According to PBEsol, Cu2HgBr2I2 [P1] has a hole conductivity effective mass (directional harmonic mean) of 0.471 mₑ, a Voigt–Reuss–Hill shear modulus of 8.49 GPa, a VRH Young's modulus of 22.22 GPa, a Poisson's ratio (Voigt–Reuss–Hill average) of 0.309 and a polycrystalline longitudinal elastic wave velocity v_l of 2.272 km/s.

According to LAK, Ti2AgNiAl2 [P-6m2] (remark: doubtful: it includes the strain energy of another functional's geometry) has a formation energy per atom of -0.2 eV/atom.

At the mTASK level, BeCd2Te3 [Cc] shows a calculated smallest direct gap of 2.910 eV.

At the PET-OMAD-S (machine-learned potential) level, Ga2AlAsTe3 [Cm] shows a lowest optical-branch frequency at the BZ center (negative for an imaginary mode) of 34.14 cm⁻¹.

At the PBEsol level, Nd2Ni2Ga [Immm] shows a formation energy per atom of -0.5 eV/atom.

At the r²SCAN+D3(BJ) level, Li2CaMgBr5Cl [P1] shows a CBM effective mass of 0.36 mₑ.

According to TM, GeC [P-6m2] (-3% biaxial strain in the (0001) plane) has a V/N of 11 Å^3/atom.

According to mBJ, Zn3In2O6 [R3m] has a calculated E_gap of 2.2 eV. Experimentally, Zn3In2O6 (lamellar, wurtzite-type ZnO slabs interspersed with InO3 lamella, R-3m) has a band gap of 2.6 eV.

At the HSE06 level, inverse spinel Mg2TiO4 [Imma] shows a calculated smallest direct gap of 4.444 eV and a relative energy vs. the Fd-3m polymorph of 19.91 meV/atom.

According to PBEsol, MgCd3Se4 [P-43m] has a V/N of 28 Å^3/atom.

According to PBEsol, KAg2SbSe3S [Cm] has a Debye temperature derived from elastic moduli of 147.1 K.

According to PBEsol, LaZrSi [P4/nmm] has a density of states N(E) averaged over approximately E_F ± 0.2 eV of 1.241 states/eV per atom, an elastic constant C11 of 98.57 GPa, an elastic constant C12 of 59.84 GPa, an elastic constant C13 of 49.14 GPa, an elastic constant C33 of 116.9 GPa and an elastic constant C44 of -10.27 GPa.

According to HSE06, SrAgZnGa [R3m] has a V/N of 25 Å^3/atom.

At the MS-PBEl level, Fe2Ni3Ag [P4/mmm] shows a net spin moment of 1.2 Bohr magnetons per atom.

At the rVV10 level, In2Ga2S3Se [Cm] (+1% equibiaxial strain in (100)) (remark: without LO-TO splitting) shows a highest phonon wavenumber at q = 0 (without LO–TO splitting) of 305 cm⁻¹.

At the PBEsol level, Ce2O2S [P-3m1] shows a density of states N(E) averaged over approximately E_F ± 0.2 eV of 2.086 states/eV per atom, a DOS spin polarization near E_F of 84.29 % and a largest single-site spin moment (m_max) of 0.849 μ_B.

At the r2SCAN level, V6RhPd [Pm-3] shows an electron-phonon coupling parameter of 0.749 and a mean free path of electrons at 300 K of 2.078 nm.

According to PBEsol, CaZrGeO5 [C2/c] (+0.8% biaxial strain in the (001) plane) has a V/N of 13 Å^3/atom.

According to SOGGA11, MgPo [F-43m] has a static dielectric constant κ of 8.

According to PBEsol, MgAlAsO [Pca21] (remark: doubtful) has a static dielectric constant κ of 13.

According to r²SCAN+D4, Cd2Mg3ZnS6 [Cm] has a V/N of 23 Å^3/atom.

At the PBEsol level, ZrTa5Al3C3 [Cm] shows a bulk modulus B_0 of 193 GPa.

According to HSEsol, PdNi2Ga [P4/mmm] (+1.6% biaxial strain in the (110) plane) has a V/N of 13 Å^3/atom.

At the r2SCAN level, wolframite InTaO4 [P2/c] (-0.5% uniaxial deformation along [010]) (remark: without LO-TO splitting) shows a highest phonon wavenumber at q = 0 (without LO–TO splitting) of 822 cm⁻¹. Experiment gives unstrained InTaO4 (P2/c) a highest zone-centre phonon of 829 cm⁻¹ (powder, Raman scattering).